We ran PBE on trigonal vanadium niobium nitride (VNbN$_2$) [P321, trigonal] and found that its density of states within about 0.4 eV of the Fermi level is 0.249 states/eV per atom.
When trigonal ordered AlSe$_{0.75}$S$_{0.25}$ [P3m1, trigonal] is calculated with PET-OMAD-S+D3(BJ) (machine-learned potential), the volume is 22.5 Å³/atom.
We ran PBEsol on a nanosheet of GeSc$_2$Te$_4$ and found that its work function is 4.89 eV.
When monoclinic GaAl$_2$PAs$_2$ [Cm, monoclinic] ((001) in-plane biaxial strain of -1.5%) is calculated with SevenNet-0+D3(BJ) (machine-learned potential), the volume is 21.6 Å³/atom.
We ran LDA on monoclinic yttrium scandium indium nitride (YSc$_4$InN$_6$) [Cm, monoclinic] (remark: doubtful: it includes the strain energy of another functional's geometry) and found that its energy of formation is -1.84 eV/atom.
When Zr3CN2 [P-3m1] (+2.25% uniaxial strain along [1-100]) is calculated with AM05, the density of states within about 0.2 eV of the Fermi level is 0.292 states/eV per atom.
We ran PBE on triclinic copper tungstate [P$\bar{1}$, triclinic] and found that its volume is 11.9 Å³/atom. Measurements on it find a volume of 11.02 Å³/atom (diffraction).
We ran PBE on a nanosheet of InSe (indium monoselenide) and found that its theoretical band gap is 1.41 eV.
When cubic Li-Ag-In compound Li$_2$AgIn [Fm$\bar{3}$m, cubic] is calculated with PET-OMAD-S (machine-learned potential), the shear modulus (Hill average) is 18.25 GPa, the Young's modulus (Hill average) is 47.79 GPa, the elastic constant C11 is 47.74 GPa, the elastic constant C12 is 38.69 GPa, the elastic constant C44 is 41.63 GPa and the Poisson's ratio (Hill average) is 0.309.
We ran RPBE on hexagonal SnO$_2$ (tin dioxide) [P6$_3$22, hexagonal] and found that its theoretical band gap is 2.06 eV. Experiment gives SnO2 (P42/mnm) a band gap of 3.6 eV (n-type).
We ran LDA on orthorhombic Ta-Ni-Al compound Ta$_4$NiAl$_{11}$ [C222, orthorhombic] and found that its energy of formation is -0.31 eV/atom.
We ran PBEsol on rhombohedral zirconium molybdenum nitride (Zr$_3$Mo$_2$N$_5$) [R$\bar{3}$m, rhombohedral] ((0001) in-plane biaxial strain of -1%) and found that its density of states within about 0.2 eV of the Fermi level is 0.467 states/eV per atom, its energy relative to the unstrained cell is 3.038 meV/atom and its mean in-plane stress, positive in tension is -4.260 GPa.
When WMoN2 [P3m1] (P3m1 order with 12% unlike pairs) is calculated with PET-OMAD-S (machine-learned potential), the volume is 9.9 Å³/atom.
We ran PBE on hexagonal Ni-Fe compound NiFe [P$\bar{6}$m2, hexagonal] (uniaxial strain ε = -1.6% along [1$\bar{1}$00]) and found that its density of states within about 0.2 eV of the Fermi level is 0.888 states/eV per atom, its mean Fermi velocity is 3.264 10⁵ m/s, its spin polarisation near the Fermi level is -57.02 %, its largest spin moment on one atom is 2.499 μB, its energy relative to the unstrained cell is 1.868 meV/atom and its uniaxial stress, positive in tension is -2.888 GPa. In the lab, unstrained Fe0.5Ni0.5 (alloy, Fm-3m) shows an ordered moment of 2.54 μB (single crystal, for Fe, 300 K, disordered, neutron scattering).
When cubic GeCo [Pm$\bar{3}$m, cubic] (AFM stacking of FM (111) layers) is calculated with PBE, the net moment is 0.00 μB/atom.
We ran PBE on D03 Fe$_3$Ga [Fm$\bar{3}$m, cubic] (lattice fixed to that of Fe$_3$Al) and found that its elastic constant C12 is 167.8 GPa, its elastic constant C44 is 133.6 GPa, its largest spin moment on one atom is 2.387 μB and its Poisson's ratio (Hill average) is 0.381. As measured, unstrained Fe3Ga (Fm-3m) has an ordered moment of 2.18 μB (for Fe, 298 K, site D).
We ran PBE on AgBaLaTeO6 [F-43m] (remark: without LO-TO splitting) and found that its top optical phonon is 632 cm-1.
When cubic Au (gold) [Im$\bar{3}$m, cubic] is calculated with PBEsol, the density is 18.89 g/cm³, the mean distance to the nearest neighbour is 2.823 Å, the lattice constant a is 3.260 Å and the mean distance from the Au site to its 8 nearest neighbours is 2.823 Å. Experiment gives Au (fc cubic, Fm-3m) a density of 19.3 g/cm³ (293 K).
When a nanosheet of SnGeSeTe (+1.6% in-plane uniaxial strain perpendicular to the shortest lattice vector) is calculated with rSCAN (remark: doubtful), the ionization energy is 4.02 eV.
We ran PBE on rutile germanium dioxide (under biaxial strain of +1% in the (001) plane, other dimensions fixed) and found that its energy relative to the unstrained cell is 2.225 meV/atom and its mean in-plane stress, positive in tension is 3.917 GPa.
When hexagonal NaBiS$_2$ (sodium bismuth sulfide) [P$\bar{6}$m2, hexagonal] is calculated with PBEsol, the theoretical smallest direct gap is 1.713 eV. Experimentally, NaBiS2 (alloy, Fm-3m) has a band gap of 1.4 eV (nanostructure, optical absorption).
When a nanosheet of HfSeTe is calculated with PBEsol, the density of states within about 0.2 eV of the Fermi level is 0.242 states/eV per atom.
When Ni2PAs [Amm2] (-1.5% biaxial strain in the (001) plane) is calculated with PBEsol, the density of states within about 0.4 eV of the Fermi level is 0.531 states/eV per atom, the energy relative to the unstrained cell is 4.192 meV/atom and the mean in-plane stress, positive in tension is -3.297 GPa.
We ran LDA on hexagonal molybdenum vanadium sulfide (MoVS$_4$) [P$\bar{6}$m2, hexagonal] (at 2 GPa) and found that its net moment is 0.00 μB/atom.
We ran PBE on tetragonal Co-Zr-Pt compound Co$_2$ZrPt$_2$ [I4/mmm, tetragonal] and found that its net moment is 0.63 μB/atom.
When trigonal potassium sodium tungsten oxide (K$_3$NaW$_2$O$_6$) [P$\bar{3}$, trigonal] is calculated with PBEsol, the hole mass (harmonic mean over directions) is 2.439 m_e.
We ran GW (G₀W₀@PBE) on InGa2AlO6 [R3] and found that its theoretical band gap is 4.42 eV.
When trigonal ordered W$_{0.75}$Mo$_{0.25}$B$_2$ [P3m1, trigonal] is calculated with PBEsol (remark: doubtful: it includes the strain energy of another functional's geometry), the energy of formation is -0.41 eV/atom.
We ran WC on Hf3Ti4N7 [C2/m] and found that its energy of formation is -2.17 eV/atom.
We ran PET-OMat-S (machine-learned potential) on Sc2TaNbAg4 [Pmm2] and found that its energy of formation is 0.13 eV/atom.
When monoclinic lithium silver chloride (LiAg$_3$Cl$_4$) [C2/m, monoclinic] (lattice fixed to that of LiAg$_3$Br$_4$) is calculated with PBE, the theoretical band gap is 1.47 eV.
When zinc-blende ZnO ((111) in-plane biaxial strain of +3%) is calculated with rigid-ion Morse (force field), the volume is 12.0 Å³/atom. Experiment gives unstrained ZnO (P63mc) a volume of 11.90 Å³/atom (293 K, diffraction).